trigonal beryllium molybdate (BeMoO$_{4}$) [No. 152], (01-12) face; r²SCAN; surface energy 0.52 J/m2
triclinic BF$_{13}$SeOC$_{2}$(110) [No. 1]; r2SCAN+D4; surface energy 0.08 J/m2
trigonal TbInF$_{4}$ (terbium indium fluoride) [No. 156]; r²SCAN (remark: 4f moments left out); net magnetic moment μ 0.00 μB/atom
monoclinic WRb$_{2}$O$_{2}$F$_{4}$ [No. 8], temperature: 300; r²SCAN; largest principal value of the r2SCAN BTE lattice thermal conductivity tensor at 300 K 0.74 W/m·K; isotopically pure average lattice thermal conductivity at 300 K (r2SCAN, BTE) 0.70 W/m·K; four-phonon scattering rate of heat-carrying phonons normalized to their total rate at 300 K (Boltzmann equation, r2SCAN functional) 27.0 %; phonon MFP at 50% of cumulative κ$_{L}$ at 300 K from the Boltzmann transport equation with r2SCAN 5.2 nm; lattice thermal conductivity along the a axis at 300 K from the Boltzmann transport equation with r2SCAN 0.72 W/m·K; κ$_{lat}$,b (300 K, BTE, r2SCAN) 0.74 W/m·K
delafossite copper aluminum dioxide [No. 166], temperature: 300; Boltzmann equation in the hybrid HSE06; HSE06-BTE ⟨κ$_{l}$⟩ at 300 K 61.13 W/m·K; smallest principal value of the lattice thermal conductivity tensor at 300 K (HSE06) 53.02 W/m·K; HSE06 anisotropy ratio (max/min) of the lattice thermal conductivity at 300 K 1.5; mode-averaged phonon linewidth normalized by frequency at 300 K with the HSE06 hybrid functional 0.8 %; fractional contribution of the wave-like channel to κ$_{ph}$ at T = 300 K (BTE, HSE06 force constants) 0.24 %; vs observed: thermal conductivity 3.5 W/(m K) (delafossite, 298 K)
orthorhombic Sn$_{5}$TeS$_{4}$ [No. 36]; HSE06; calculated electronic band gap 1.47 eV
triclinic Ga$_{2}$GeO$_{5}$ [No. 2]; HSE06; ΔH$_{f}$ -1.85 eV atom⁻¹
KCdAs [Pbca], (211) surface; r²SCAN; surface energy 0.33 J/m2
tetragonal Ga$_{2}$GeSe [No. 115]; G₀W₀@r2SCAN, with spin-orbit coupling where it matters, averaged at 300 K, over all directions; average electron effective mass (G0W0) 0.11 m_0
monoclinic terbium metaborate (TbB$_{3}$O$_{6}$) [No. 15]; r²SCAN; ΔH$_{f}$ -2.98 eV atom⁻¹
hexagonal Zr$_{5}$Sn$_{3}$B (zirconium tin boride) [No. 193]; r²SCAN; density 7.40 g/cm³; formation energy ΔE$_{cp}$ relative to the most competing phases -32 meV per atom; atomization energy per atom 5.68 eV atom⁻¹; total DOS at the Fermi energy 0.54 per eV per atom
demicheleite-(I) (BiSI) [Pnma], temperature: 900, bands: hse06, carriers: electrons, doping: 19; strained cells' stresses (r2SCAN); longitudinal elastic constant supplied to AMSET 25 GPa
Rb2SnCl2F2 [Pnma], (101) surface; r2SCAN+rVV10; surface energy 0.25 J/m2
tetragonal Ni$_{4}$SiB(001) [No. 125], no spin; r²SCAN; surface energy 2.18 J/m2
TaMoCN [Cm]; r²SCAN; net magnetic moment μ 0.00 μB/atom
RuRh3 [R-3m], (10-14) surface; PBEsol; work function φ 5.23 eV
monoclinic Mg$_{2}$AlTi$_{9}$N$_{12}$ (magnesium aluminum titanium nitride) [No. 10]; r²SCAN; cell volume per atom 9.4 A^3/atom
orthorhombic MgBaSiS$_{4}$ [No. 40]; time-dependent r2SCAN; main EELS peak energy (TDDFT) 20.2 eV
rock-salt CdS [Fm-3m]; HSE06; calculated direct band gap 2.77 eV; bandgap calculated with spin–orbit coupling (SOC) 1.23 eV; density 5.92 g/cm³; formation energy ΔE$_{cp}$ relative to the most competing phases 136 meV per atom; vs observed: CdS (P63mc): band gap 2.41 eV, band gap 2.4 eV (bulk); CdS (hexagonal, P63mc): density 4.82 g/cm³ (298 K)
tetragonal RuAl$_{2}$ intermetallic [No. 139], temperature: 300; Boltzmann equation in PET-MAD, on a structure that the potential relaxed and DFT didn't (remark: without scattering by electrons); MLIP-BTE κ$_{l}$ ∥ b at 300 K 20.09 W/m·K; lattice thermal conductivity along [001] at 300 K obtained by solving the BTE with MLIP force constants 20.60 W/m·K; vs observed: RuAl2 (Fddd): thermal conductivity 13 W/(m K) (polycrystal, 89% dense, 295 K, total conductivity of a poor electrical conductor)
Mn3FeAs2 [P4mm]; r²SCAN; net magnetic moment μ 1.02 μB/atom
cubic Cu$_{4}$HgSn intermetallic [No. 216]; r2SCAN, from the Fermi surface; average plasma frequency ω$_{p}$ 6.47 eV
InSbSe [P3m1]; r2SCAN+rVV10; net magnetic moment μ 0.00 μB/atom
monoclinic K$_{2}$ZnV$_{2}$O$_{7}$ (potassium zinc vanadium oxide) [No. 15]; r2SCAN+U; ΔH$_{f}$ -2.32 eV atom⁻¹